We ran DFT-PBE on Ge2Si3 (C2/m) and found that its calculated Eg (direct) is 0.615 eV.

We ran WC on zinc blende tin carbide (F-43m, no. 216) and found that its calculated Eg (direct) is 0.821 eV.

When a (11-20) slab of 2H-germanium (10.0-Å-thick slab passivated with hydrogen) is calculated with DFT-PBEsol, the calculated Eg (direct) is 1.215 eV.

We ran PBE0@PBE on trigonal Al2AsSb (P3m1, no. 156) and found that its calculated Eg (direct) is 1.567 eV.

We ran PBE+D3(BJ) on a (100) slab of tetragonal Ag2AlInSe4 (I-4, no. 82) (thickness t = 12.0 Å) and found that its calculated Eg (direct) is 0.590 eV.

When rock salt magnesium selenide is calculated with DFT-r2SCAN, the calculated Eg (direct) is 3.445 eV. In the lab, MgSe (zinc blende, F-43m) shows a band gap of 4.05 eV (300 K).

We ran optB88-vdW on Sb4Se3S3 (P2/m) (remark: doubtful: the gap is so narrow that the bands may be crossed or inverted) and found that its calculated Eg (direct) is 0.082 eV. In experiments on Sb4Se3S3 (alloy, Pnma), the band gap is 1.33 eV (nanostructure, optical absorption).

We ran DFT-PBE on a (11-20) slab of rhombohedral OPYZn (R-3m, no. 166) (thickness t = 3.8 Å) and found that its calculated Eg (direct) is 2.106 eV.

When trigonal IMgPZn (P3m1, no. 156) is calculated with DFT-HSE06, the calculated Eg (direct) is 1.731 eV.

When rhombohedral thallium bismuth telluride (TlBiTe2) (R-3m, no. 166) is calculated with HSE06@PBE, the calculated Eg (direct) is 0.485 eV.

When a 2D sheet of monoclinic In3SSe2 (Cm, no. 8) (1L) is calculated with HSE06@PBE, the calculated Eg (direct) is 2.541 eV.

We ran PBE0@PBE on a (001) slab of gamma-lithium aluminum oxide (thickness t = 4.7 Å) and found that its calculated Eg (direct) is 5.873 eV.

We ran DFT-PBEsol on a (110) slab of orthorhombic Se4SnTi (Imma, no. 74) (thickness t = 10.4 Å) and found that its calculated Eg (direct) is 0.471 eV.

We ran DFT-PBEsol on a (0001) slab of hexagonal GaN3Sr3 (P6_3/m, no. 176) (thickness t = 8.1 Å) and found that its calculated Eg (direct) is 0.798 eV.

When a 2D sheet of monoclinic STeW (C2/m, no. 12) (1L) is calculated with PBE+D3(BJ), the calculated Eg (direct) is 1.445 eV.

When a (100) slab of stishovite (silica) (P4_2/mnm, no. 136) (thickness t = 8.5 Å) is calculated with RPBE, the calculated Eg (direct) is 4.660 eV. In experiments on bulk SiO2 (P42/mnm), the optical gap is 8.75 eV (single crystal, 290 K, optical absorption threshold).

When a (001) slab of anatase-type tin dioxide (thickness t = 15.6 Å) is calculated with DFT-HSE06 (remark: doubtful: the step to a band edge, which was taken from another method's bands, may not hold here), the calculated Eg (direct) is 1.324 eV. As measured, bulk SnO2 (rutile, P42/mnm) has a band gap of 3.5 eV.

We ran HSE06@PBE on a 2D sheet of orthorhombic lead(II) oxide (PbO) (Pmn2_1, no. 31) (thickness of 2 layers) and found that its calculated Eg (direct) is 3.049 eV. When bulk PbO (P4/nmm) is measured, the smallest direct gap is 2.84 eV (300 K, optical absorption).

When a (11-20) slab of trigonal CdS2Zn (P3m1, no. 156) (thickness t = 3.9 Å) is calculated with PBE0@PBE, the calculated Eg (direct) is 4.482 eV.

When trigonal AsIn3P2 (P3m1, no. 156) is calculated with HSE06@PBE, the calculated Eg (direct) is 1.057 eV.

When SnPt2S6 (C2/m) is calculated with HSE06@PBE, the calculated Eg (direct) is 2.085 eV.

We ran DFT (LDA) on a 2D sheet of monoclinic MoS4W (C2/m, no. 12) (1L) and found that its calculated Eg (direct) is 1.807 eV. In the lab, bulk Mo0.5W0.5S2 (alloy, 2H, P63/mmc) shows a smallest direct gap of 1.94 eV (80 K, reflectance spectroscopy).

We ran HSE03 on a (11-20) slab of trigonal magnesium tin nitride (MgSnN2) (P3m1, no. 156) (thickness t = 5.2 Å) and found that its calculated Eg (direct) is 0.881 eV. As measured, bulk MgSnN2 (alloy, Fm-3m) has a band gap of 2.3 eV.

When a (100) slab of tetragonal As2Ga5P3 (I-4m2, no. 119) (thickness t = 5.9 Å) is calculated with DFT-r2SCAN, the calculated Eg (direct) is 1.074 eV. When GaP0.6As0.4 (alloy, F-43m) is measured, the smallest direct gap is 2.16 eV (polycrystal, 1e+17 carriers per cm³, 300 K, electroreflectance).